Simulation summary

Formula  Symmetry  System  Method  Result  measured
Re3Se2Te4  #187  -  vdW-DF-cx+SOC  electronic DOS in a window of about ±0.2 eV centered on the Fermi energy 0.899 states/eV per atom; largest single-site spin moment (m_max) 0.034 Bohr magnetons  -
Cd5Se4Te  #160  (11-20) in-plane biaxial strain of -0.5%  Stillinger-Weber (force field)  V/N 29 Å³/atom  -
carbon dioxide  #136  at 4 gigapascals  r²SCAN+rVV10  V/N 11 Å³/atom  CO2 (Pa-3) at ambient pressure: volume = 14.82 Å³/atom (150 K, diffraction)
CrPt6Bi intermetallic  #123  -  optB88-vdW  net magnetization 0.4 μB/atom  -
SiGe  #187  (10-10) in-plane biaxial strain of +1.5%  TASK  electron effective mass m* 0.33 mₑ  -
Ta2MoO6  P-31m  -  WC  calculated band gap Eg 0.0 eV  -
scandium iron vanadium oxide (Sc2FeVO6)  #146  -  HSE06  largest single-site spin moment (m_max) 4.138 Bohr magnetons  -
magnesium zinc sulfide (MgZnS2)  #156  -  SCAN+rVV10  orientationally averaged effective hole mass (harmonic average) 0.557 mₑ  -
ZrRh intermetallic  #65  -  SOGGA  V/N 17 Å³/atom  ZrRh (Pm-3m): volume = 17.24 Å³/atom (diffraction)
GaAl2B2Sb5  #160  at 6 gigapascals  PBEsol  V/N 23 Å³/atom  -
Li3Au8 intermetallic  #12  -  r2SCAN  ρ 14.65 g cm⁻³; average nearest-neighbor distance 2.824 Å; cell length a 9.107 Å; unit-cell edge length b 4.022 Å; c-axis lattice parameter 10.22 Å; lattice parameter β (conventional cell) 104.9 degrees  -
rubidium lithium bismuth chloride (RbLi2BiCl6)  #148  -  r2SCAN  elastic stiffness constant C33 23.10 GPa; elastic stiffness constant C44 5.25 GPa; ν_VRH 0.288; polycrystalline longitudinal sound velocity 3.007 km/s; vt (polycrystal) 1.641 km/s; Debye temperature (elastic) 175.4 K  -